Simulation summary

With r2SCAN, we obtain for Y2TaCo2 (space group Immm, no. 71) ((001) plane strained biaxially by -1.5%) an a-axis lattice constant of 3.754 Å, a lattice constant b of 5.402 Å, a c lattice constant of 9.312 Å, a crystallographic density D_x of 8.382 g/cm³, a mean nearest-neighbor separation of 2.563 Å and a shortest Ta nearest-neighbour distance of 2.443 Å.

With SCAN, we obtain for Ti4AgAl5 (space group P4/mmm, no. 123) a DOS near E_F (about ±0.2 eV) of 0.645 states/eV per atom.

Calculations on SnSi2O6 (space group C222, no. 21) ((001) plane strained biaxially by -1.2%) with PBEsol yield an orientationally averaged effective hole mass (harmonic average) of 1.871 m_0, an energy relative to the unstrained structure of 1.459 meV/atom and an average in-plane stress (tensile positive) of -1.063 GPa.

Calculations on Nb6CuAsP (space group P-6, no. 174) ((0001) plane strained biaxially by +2.4%) with HSE06 yield a DOS near E_F (about ±0.2 eV) of 0.606 states/eV per atom, an energy relative to the unstrained structure of 13.84 meV/atom and an average in-plane stress (tensile positive) of 6.192 GPa.

Calculations on Cu2C2N2SeO (space group P3m1, no. 156) with MS2 (remark: doubtful: it includes the strain energy of another functional's geometry) yield an enthalpy of formation of 0.27 eV per atom.

With CAM-B3LYP, we obtain for TiS2Br2 (space group C2/m, no. 12) a theoretical bandgap energy of 4.98 eV.

With HSEsol, we obtain for MnNi7 (space group Fm-3m) (at 4 GPa) an atomic volume of 10.6 Å^3/atom.

With SCAN, we obtain for CaIr5 (space group P6/mmm, no. 191) (fixed CaCo5 cell) a DOS near E_F (about ±0.2 eV) of 0.971 states/eV per atom.

With optB88-vdW, we obtain for GaCl2 (space group Cm) an orientationally averaged effective hole mass (harmonic average) of 1.041 m_0.

With HSE06, we obtain for Zr3NbAl2C2 (space group P3m1) (+2% biaxial strain in the (0001) plane) a DOS near E_F (about ±0.2 eV) of 0.244 states/eV per atom.

Calculations on NaYPo2 (space group R-3m, no. 166) with HSE06 yield a theoretical direct band gap of 2.429 eV.

Calculations on InAl4BAs6 (space group Cm, no. 8) with PBEsol (remark: doubtful: the gap is so narrow that the bands may be inverted) yield an orientationally averaged effective hole mass (harmonic average) of 0.148 m_0.

With MACE-MPA-0 (machine-learned potential), we obtain for MgSnS3 (space group C2/c, no. 15) an enthalpy of formation of -0.73 eV per atom.

With PET-OMat-S+D3(BJ) (machine-learned potential), we obtain for PbCd2SSe2 (space group Cm, no. 8) a min. optical phonon freq. at Γ (imag. as negative) of 23.77 cm^-1.

With r2SCAN, we obtain for La2Ir3AlSi4 (space group P-4m2, no. 115) (at 1.5 gigapascals) a DOS near E_F (about ±0.2 eV) of 0.590 states/eV per atom.

Experiment gives LaGaO3 (Pnma) a volume of 11.78 Å³/atom (diffraction). Calculations on LaGaO3 (space group Imma) with MACE-MPA-0 (machine-learned potential) yield an atomic volume of 12.1 Å^3/atom.

Measurements on HgS (F-43m) find a volume of 25.05 Å³/atom (diffraction). With Stillinger-Weber (force field), we obtain for HgS (space group P3m1, no. 156) an atomic volume of 25.1 Å^3/atom.

With vdW-DF-cx, we obtain for MnHfF6 (space group R-3, no. 148) (remark: doubtful) an orientationally averaged effective hole mass (harmonic average) of 1.819 m_0.

With r2SCAN, we obtain for ordered In0.4Al0.6As0.8P0.2 (space group I-4m2, no. 119) an enthalpy of formation of -0.53 eV per atom.

With r²SCAN+D3(BJ), we obtain for BiSe2 (space group C2/m, no. 12) (remark: doubtful) a CBM effective mass of 0.23 m_0.

Calculations on AgSeO3 (space group P2_1/m, no. 11) with evGW0@PBEsol yield a theoretical direct band gap of 1.946 eV.

With WC, we obtain for CaCu2Ga (space group R-3m, no. 166) a DOS near E_F (about ±0.2 eV) of 0.432 states/eV per atom and an average Fermi velocity of 7.172 10⁵ m/s.

Calculations on WSb2 (space group I4/mcm, no. 140) with LDA (VWN) yield a DOS near E_F (about ±0.2 eV) of 0.693 states/eV per atom.

With AM05, we obtain for ScPd6Bi (space group P4/mmm, no. 123) (remark: doubtful: it includes the strain energy of another functional's geometry) an enthalpy of formation of -0.54 eV per atom.